Compound	Space group	experimental value	Functional	V/N [Å^3/atom]
cubic NaAg2	Fd-3m, no. 227	volume 20.72 Å³/atom (diffraction)	DFT (PBEsol)	20.2
trigonal Pb2HgTe3	P-3m1, no. 164	-	DFT (r2SCAN)	32.7